First-principles data

When RbLi2BN2 (No. 139) (lattice fixed to that of KLi2BN2) is calculated with HSE06 hybrid DFT, the computed band gap is 4.7 eV.

When SrGeSSe (No. 123) is calculated with PET-OMat-S (machine-learned potential), the bulk modulus is 51 GPa.

When CdSn4Te5 (No. 139) is calculated with DFT (PBEsol), the formation energy is -0.3 eV per atom.

We ran HSE12s on Ti2Ag (I4/mmm) (-1% uniaxial strain along [001]) (remark: without LO-TO splitting) and found that its highest zone-center phonon is 316 cm⁻¹.

When Ag2ScF5 (No. 71) (under an applied pressure of 6 GPa) is calculated with HSE06 hybrid DFT, the computed smallest direct gap is 3.562 eV.

When α-PbO2-type germanium oxide (under biaxial strain of +1.5% in the (001) plane) is calculated with DFT (PBEsol), the static dielectric constant is 15. Experiment gives unstrained GeO2 (phase not stated) a static permittivity of 7.44 (in the basal plane, 298 K, infrared).

When Sr2PdPtO6 (P312) is calculated with DFT (PBEsol), the static dielectric constant is 10.

When Tl2Pb2S3 (C2/m) (-2% biaxial strain in the (001) plane) is calculated with HSE06 hybrid DFT, the computed band gap is 0.6 eV.

When MnCo2Pd (P4mm) is calculated with AM05, the density of states within about 0.2 eV of the Fermi level is 0.786 states/eV per atom, the mean Fermi velocity is 2.954 10⁵ m/s, the spin polarisation near the Fermi level is -38.83 % and the largest spin moment on one atom is 3.376 μB.

When BaZnGe (No. 194) (under biaxial strain of +2.4% in the (0001) plane) is calculated with MACE-MPA-0 (machine-learned potential) (remark: without LO-TO splitting), the highest zone-center phonon is 143 cm⁻¹.

We ran r2SCAN meta-GGA on cobalt orthovanadate (No. 2) and found that its lowest optical phonon at the zone centre (negative if imaginary) is 63.41 cm⁻¹.

When PbGeSeTe (No. 160) is calculated with HSE06 hybrid DFT, the computed band gap is 0.8 eV.

We ran HSE06 hybrid DFT on KCdTlCl6 (No. 149) and found that its volume is 31 Å³ per atom.

We ran r2SCAN meta-GGA on Ga5BP6 (No. 25) and found that its formation energy is -0.4 eV per atom.

When 9R copper is calculated with r2SCAN+D3(BJ), the volume is 11 Å³ per atom. Measurements on Cu (Fm-3m) find a volume of 11.83 Å³/atom (diffraction).

We ran optB88-vdW on Zr3RhPd2Al3 (No. 189) and found that its formation energy is -0.8 eV per atom.

When Cd5ZnSSe5 (R3) (+0.5% biaxial strain in the (0001) plane) is calculated with r2SCAN meta-GGA, the volume is 27 Å³ per atom.

When AuIrO2 (P63/mmc) is calculated with MACE-MPA-0 (machine-learned potential), the shear modulus (Hill average) is 19.17 GPa, the Young's modulus (Hill average) is 54.61 GPa, the elastic constant C11 is 117.5 GPa, the elastic constant C12 is 104.6 GPa, the elastic constant C13 is 111.2 GPa and the elastic constant C33 is 275.6 GPa.

We ran PBEsol+SOC on Cs2PbH4 (I4/mmm) and found that its elastic constant C44 is 6.24 GPa, its Poisson's ratio (Hill average) is 0.260, its longitudinal speed of sound in a polycrystal is 2.491 km/s, its transverse speed of sound in a polycrystal is 1.419 km/s and its elastic Debye temperature is 166.0 K.

When KLiNb2O6 (No. 146) is calculated with HSE06 hybrid DFT (remark: doubtful), the highest zone-centre vibration of the computed cell is 948.9 cm⁻¹.

When In3BP4 (No. 38) is calculated with HISS, the computed band gap is 1.0 eV.

We ran DFT (PBEsol) on Ti2TaSb (P4/mmm) and found that its density of states within about 0.2 eV of the Fermi level is 0.706 states/eV per atom, its mean Fermi velocity is 3.461 10⁵ m/s, its shear modulus (Hill average) is 80.27 GPa, its Young's modulus (Hill average) is 204.1 GPa, its elastic constant C11 is 227.5 GPa and its elastic constant C12 is 120.4 GPa.

We ran HSE06 hybrid DFT on HfPd2Zn (No. 194) (remark: doubtful: it includes the strain energy of another functional's geometry) and found that its formation energy is -0.8 eV per atom.

We ran vdW-DF-C09 on HgZn4Te5 (No. 160) (+1.5% uniaxial deformation along [1-100]) and found that its energy relative to the unstrained cell is 1.109 meV/atom and its uniaxial stress, positive in tension is 0.796 GPa.

We ran r2SCAN meta-GGA on coesite (silicon dioxide) (No. 15) (under biaxial strain of +2.4% in the (100) plane) (remark: without LO-TO splitting) and found that its highest zone-center phonon is 1180 cm⁻¹. When unstrained SiO2 (rutile (stishovite), P42/mnm) is measured, the highest zone-centre phonon is 967 cm⁻¹ (Raman scattering).

When Pd3Si (No. 221) is calculated with DFT-LDA, the elastic constant C44 is 98.69 GPa, the Poisson's ratio (Hill average) is 0.344, the longitudinal speed of sound in a polycrystal is 5.579 km/s, the transverse speed of sound in a polycrystal is 2.719 km/s and the elastic Debye temperature is 381.1 K.

We ran rVV10 on LuOBr (P4/nmm) and found that its volume is 20 Å³ per atom. When it is measured, the volume is 19.73 Å³/atom (293 K, diffraction).

We ran r2SCAN+rVV10 on SnTiS2Se2 (No. 156) (under an applied pressure of 6 GPa) and found that its change in volume is -11.54 %.

When titanium orthosilicate (No. 119) is calculated with HSE06 hybrid DFT (remark: doubtful), the hole mass (harmonic mean over directions) is 1.573 m_e.

We ran r2SCAN meta-GGA on PdZnAgCu (No. 99) and found that its volume is 14 Å³ per atom.

We ran OFR2 on TaMoS3Te (P3m1) (-1% biaxial strain in the (0001) plane) (remark: doubtful: the run may have ended in a false, metastable or unconverged electronic or spin state) and found that its magnetic moment is 0.0 μB per atom.

When Fe3CoMn2 (P4/mmm) (at 10 GPa) is calculated with DFT (PBEsol) (remark: doubtful), the magnetic moment is 0.4 μB per atom.